MACE-MPA-0 (machine-learned potential) run on TiCo2In [Fm-3m] finished: lowest Γ-point phonon frequency excluding acoustic modes (imaginary reported as negative) = 196.7 1/cm
HSEsol run on Cs2SrMnI4Br2 [I4/mmm] finished: CBM effective mass = 0.41 m₀
DFT-PBEsol run on NiCuSn4 [P4/mmm] finished: cell volume per atom = 21 A^3/atom
DFT-PBEsol run on MnGaSn [I4mm], on the lattice of MnAlSn (remark: doubtful: the gap is so narrow that the bands may be crossed or inverted) finished: calculated E_g^dir = 0.345 eV
rVV10 run on Sn2OBr2 [C2/m] finished: harmonic average of the effective mass of holes over crystal directions = 0.741 m₀
DFT-r2SCAN run on Heusler Co2MnGa, uniaxially strained by -0.8% along [110] finished: lowest Γ-point phonon frequency excluding acoustic modes (imaginary reported as negative) = 229.4 1/cm
SevenNet-0 (machine-learned potential) run on Ta3Si [I4/mmm] finished: cell volume per atom = 17 A^3/atom
DFT-PBEsol run on CuGaAl [P4/nmm] finished: compression modulus = 98 GPa
MACE-MPA-0+D3(BJ) (machine-learned potential) run on AgBiOSe [P4/nmm] finished: cell volume per atom = 19 A^3/atom
SevenNet-l3i5 (machine-learned potential) run on PbMgBiH [P4/nmm], same cell size and shape as BaMgBiH (remark: without LO-TO splitting) finished: ω_max(Γ) = 339 1/cm
r2SCAN+SOC run on Ti2MoAu [Fm-3m] finished: formation energy per atom = -0.3 eV atom⁻¹
optB88-vdW run on TaCo2B4 [Immm] finished: formation energy per atom = -0.5 eV atom⁻¹
DFT-r2SCAN run on trirutile-type MgBi2O6 finished: lattice parameter along the a axis = 4.843 Å, unit-cell edge length c = 9.761 Å, density = 7.808 g cm⁻³, average nearest-neighbor distance = 2.087 Å, shortest O–X distance (X in the first shell) = 2.079 Å, maximum distance from O to its first-shell neighbors = 2.114 Å [measured: a = 4.826, c = 9.719 Å (powder)]
DFT-PBEsol run on Sc2SbTe [P4/mmm] finished: compression modulus = 72 GPa
DFT-r2SCAN run on Cu2SnS3 (dicopper tin trisulfide) [Imm2] finished: lowest Γ-point phonon frequency excluding acoustic modes (imaginary reported as negative) = 65.19 1/cm
DFT-PBEsol run on K3AuSeS [R3c] finished: ε_s = 7
DFT-HSE06 run on Bi2S3 (bismuth sulphide) [R-3c] (remark: without LO-TO splitting) finished: ω_max(Γ) = 298 1/cm
r2SCAN-L run on ZrV3C4 [Pm-3m], same cell size and shape as TaV3C4 finished: DOS within ~0.2 eV of E_F = 0.547 states/eV per atom
r2SCAN+SOC run on Sn5GeSi3C3 [Cm], -1% (010) biaxial strain finished: DOS within ~0.4 eV of E_F = 0.083 states/eV per atom
AM05 run on TiMnIr8 [P4/m] finished: magnetic moment = 0.3 μB/atom
DFT-r2SCAN run on LiZrIrGe [F-43m] finished: mean κ_lat (T = 300 K) = 9.341 W/m-K, isotropic average of the lattice thermal conductivity tensor at 300 K in the absence of isotopic disorder = 9.617 W/m-K
DFT (LDA) run on Cd2ZnS3 [Cmc2_1] (remark: doubtful: it includes the strain energy of another functional's geometry) finished: formation energy per atom = -0.7 eV atom⁻¹
DFT-HSE06 run on Cs2SeF2Cl4 [I4/mmm] finished: lowest Γ-point phonon frequency excluding acoustic modes (imaginary reported as negative) = -28.55 1/cm
r2SCAN+D4 run on AsP [P-3m1], at 2 GPa finished: cell volume per atom = 21 A^3/atom
DFT-r2SCAN run on FrRb2TaO4 [I-42m], -2% biaxial strain in the (001) plane finished: calculated E_g = 4.0 eV
DFT-PBEsol run on Mg3Y2Hf [P4/mmm] finished: formation energy per atom = 0.0 eV atom⁻¹
DFT-r2SCAN run on Ag2ZnIn [Cmmm] finished: lowest Γ-point phonon frequency excluding acoustic modes (imaginary reported as negative) = 20.84 1/cm
DFT-PBEsol run on HfSi7 [Fm-3m] finished: compression modulus = 113 GPa
vdW-DF3-opt2 run on Pt2Rh3Al5 [P4/mmm] (remark: doubtful: it includes the strain energy of another functional's geometry) finished: formation energy per atom = -1.0 eV atom⁻¹
optB88-vdW run on Sr2AsCl [R-3m] finished: formation energy per atom = -1.9 eV atom⁻¹
DFT-r2SCAN run on Zr3Nb3N4 [R32] (remark: doubtful) finished: 300 K lattice-scattering resistivity in the basal plane = 153.8 μΩ cm, ρ_ph(300 K) along c = 185.5 μΩ cm, λ_e-ph = 1.302, electronic MFP λ_e (T = 300 K) = 1.406 nm
DFT-PBEsol run on MgCdZnTe2Se [C2] finished: harmonic average of the effective mass of holes over crystal directions = 0.258 m₀, Voigt–Reuss–Hill shear modulus = 15.81 GPa, VRH-averaged elastic modulus E = 42.47 GPa, highest Γ-point phonon frequency of the simulation cell = 289.9 1/cm, formation energy referenced to the Imm2 phases of MgCdZnSe3 and MgCdZnTe3 = 16.21 meV/atom, Voigt-Reuss-Hill Poisson ratio ν_VRH = 0.343